| Crystal | Space group | Case | Method | Volume per atom [Å3/atom] | measured |
|---|---|---|---|---|---|
| Pr6MnPt7Cd16 | Fm-3m | - | DFT-PBE | 22 | - |
| hexagonal ZnSe | - | -3% (0001) biaxial strain | PET-MAD-S 1.6 (machine-learned potential) | 22 | unstrained ZnSe (P63mc): volume 22.39 Å³/atom (diffraction) |
| PbCdS2 | Pmn2_1 | - | PET-MAD-S 1.6 (machine-learned potential) | 25 | - |
| YZn3C2 | P6/mmm | - | DFT-PBEsol | 13 | - |
| W3CrO12 | Pmmm | - | DFT-PBE | 14 | - |
| cubic perovskite PbHfO3 | - | - | SCAN | 14 | PbHfO3 (Pbam): volume 14.10 Å³/atom (100 K, diffraction) |
| Ta2NbCrN4 | P3m1 | +1.2% (0001) biaxial strain | PET-MAD-S 1.6 (machine-learned potential) | 12 | - |
| MgSiPAs | R3m | +1.5% (0001) biaxial strain | LAK | 23 | - |
| ZnTe | - | uniaxial strain ε = -4.5% along [110] | MACE-MPA-0 (machine-learned potential) | 29 | unstrained ZnTe (F-43m): volume 28.22 Å³/atom (diffraction) |
| K5NaSe3 | P-62m | - | vdW-DF-cx | 35 | - |
| omega-Ta | P6/mmm | - | DFT-PBE | 19 | Ta (P-421m): volume 18.41 Å³/atom (diffraction) |
| IrTe2 | P-3m1 | - | PBE+D3(BJ) | 24 | IrTe2 (C2): volume 23.77 Å³/atom (100 K, diffraction) |
| B2 MgY | Pm-3m | - | DFT-PBE | 27 | volume 27.65 Å³/atom (diffraction) |
| CdZn3Se4 | R3m | - | DFT-PBE | 25 | - |
| rocksalt SnTe | Fm-3m | - | DFT-PBE | 33 | volume 31.45 Å³/atom (diffraction) |
| Ti3VO8 | P-4m2 | uniaxial strain ε = +1.6% along [001] | PET-OMat-S (machine-learned potential) | 12 | - |
| ZnGe2O5 | P-1 | - | rigid-ion Morse (force field) | 11 | - |
| AgLuO2 | I4_1/amd | - | DFT-PBE | 14 | - |
| KAgIn2Se4 | I-4 | under an applied pressure of 4 GPa | DFT-PBE | 26 | - |
| Ti3MoSi2C6 | C2 | - | SevenNet-0 (machine-learned potential) | 12 | - |
| GeSi5N8 | Pm | -1.2% (100) biaxial strain | DFT (r2SCAN) | 11 | - |
| Bi2Se3 | Pnma | under an applied pressure of 1.5 GPa | PET-OMAD-S (machine-learned potential) | 26 | Bi2Se3 (Pnma) at ambient pressure: volume 28.11 Å³/atom (diffraction) |
| HfMo2N3 | P-6m2 | -1.2% (0001) biaxial strain | DFT-PBEsol | 10 | - |
| Ti2N2O | Cmc21 | - | DFT-PBEsol | 16 | - |
| Ca2SnPbO6 | P4/mmm | - | DFT-PBEsol | 14 | - |
| Ge5Sn3 | P3m1 | - | PET-OMat-S (machine-learned potential) | 29 | - |
| Zr2TaTiSi4 | Pm | uniaxial strain ε = +2% along [100] | PET-OMat-S (machine-learned potential) | 17 | - |
| PtSTe | F-43m | - | DFT-PBE | 26 | - |
| CdCl2 | R-3m | - | revPBE+D3(BJ) | 25 | volume 24.94 Å³/atom (diffraction) |
| GeSnO4 | P-42_1m | - | DFT-PBE | 11 | - |
| HfNbC2 | R-3m | - | PET-OMat-S (machine-learned potential) | 12 | - |
| TaNbVN3 | Pm | - | MACE-MPA-0 (machine-learned potential) | 10 | - |